Compound  Symmetry  Case  Theory  Remark  Result  observed
KO3Br  R3m  -  GGA-PBE  -  length of lattice vector a 6.049 Å; c 8.788 Å; ρ 2.988 g/cm3; mean NN distance 1.930 Å  a = 6.011, c = 8.152 Å, density = 3.25 g/cm³
CuAuBr2  P-4m2  -  RPBE+D3  -  theoretical bandgap 0.41 eV  -
bismuth trisulfide  R-3m  (0001) in-plane biaxial strain of -0.75%  optB88-vdW  -  lowest zone-center optical phonon frequency (negative if imaginary) 42.24 cm⁻¹  -
aluminum antimonide  Cm  input geometry with Cm symmetry  GGA-PBEsol  -  ΔHf 0.08 eV/atom  AlSb (F-43m): formation enthalpy = -12.034 kcal/mol, or -0.26092 eV/atom (298 K)
Be4SeS3  P-43m  -  PET-OMat-S (machine-learned potential)  -  polycrystalline longitudinal elastic wave velocity vl 7.690 km/s; polycrystalline shear wave velocity 4.637 km/s; Debye temperature from elastic constants 616.4 K  -
CuAu-I ordered GaInAs2  P-4m2  +3% [110] uniaxial strain  HSE03  doubtful: it includes the strain energy of another functional's geometry  ΔE vs. the undeformed cell 1.961 meV/atom  -
D022 TiAl3  I4/mmm  -  PBEsol+SOC  -  D(E) averaged from about 0.2 eV below to about 0.2 eV above EF 0.437 states/eV per atom; average band velocity magnitude at EF 4.596 10⁵ m/s  -
Zn2SnSeTe2  Cm  -  MACE-MPA-0 (machine-learned potential)  -  average volume per atom 31.4 Å³ per atom  -
rhombohedral barium titanium oxide  -  -  GGA-PBEsol  -  average volume per atom 12.9 Å³ per atom  volume = 12.84 Å³/atom (diffraction)
ReTiS2Te2  P-6m2  -  PBE+D3(BJ)  -  length of lattice vector a 3.369 Å; c 12.23 Å; ρ 7.645 g/cm3; mean NN distance 2.575 Å  -
Pb3Ge5  Pm  -  GGA-PBE  -  lowest zone-center optical phonon frequency (negative if imaginary) 23.05 cm⁻¹  -
zinc-blende cadmium(II) oxide  -  (001) in-plane biaxial strain of -0.75%  PET-OMat-S (machine-learned potential)  without LO-TO splitting  highest Γ-point phonon frequency 324 cm⁻¹  unstrained CdO (rocksalt, Fm-3m): highest zone-centre phonon = 262 cm⁻¹ (infrared measurements)
Al4Mn  Im-3m  -  DFT-LDA  -  average volume per atom 16.9 Å³ per atom  -
Au2ClBr  P3m1  -  HSE  -  theoretical bandgap 1.00 eV  -
lithium hexafluoromanganate(IV)  P-3m1  (0001) in-plane biaxial strain of -1%  MACE-MPA-0 (machine-learned potential)  -  ΔE vs. the undeformed cell 0.745 meV/atom; average in-plane stress (tensile positive) -1.113 GPa  -
SrAl2TiO6  P4/mmm  -  SCAN  doubtful: it includes the strain energy of another functional's geometry  ΔHf -2.98 eV/atom  -
Ti3Mo3Ge5  Cm  -  PET-OMAD-S (machine-learned potential)  -  lowest zone-center optical phonon frequency (negative if imaginary) 21.21 cm⁻¹  -
Co2IrTa  P4/mmm  -  GGA-PBEsol  -  length of lattice vector a 3.721 Å; c 3.666 Å; ρ 16.06 g/cm3; mean NN distance 2.612 Å  -
Ni4GeSi3  R3  +1.2% uniaxial strain along [1-100]  GGA-PBE  -  D(E) averaged from about 0.2 eV below to about 0.2 eV above EF 0.380 states/eV per atom; ΔE vs. the undeformed cell 0.586 meV/atom; tension-positive uniaxial stress 1.393 GPa  -
Al2Cu4NbTi  P4/mmm  -  GGA-PBE  -  average volume per atom 14.0 Å³ per atom  -
MnK2S2  Ibam  +1.6% [100] uniaxial strain, lateral dimensions fixed  GGA-PBEsol  -  theoretical bandgap 0.72 eV  -
GaAlAsSb  Pmm2  -1.5% uniaxial strain along [100]  GGA-PBEsol  -  longest center-to-vertex distance in the Sb coordination polyhedron 2.631 Å; ⟨ε⊥⟩ 0.370 %  -
ZnHgMgS3  P3m1  -  MACE-MPA-0 (machine-learned potential)  -  lowest zone-center optical phonon frequency (negative if imaginary) 35.86 cm⁻¹  -
B2 RuAl  Pm-3m  -  MS2  -  D(E) averaged from about 0.2 eV below to about 0.2 eV above EF 0.784 states/eV per atom; average band velocity magnitude at EF 5.584 10⁵ m/s  -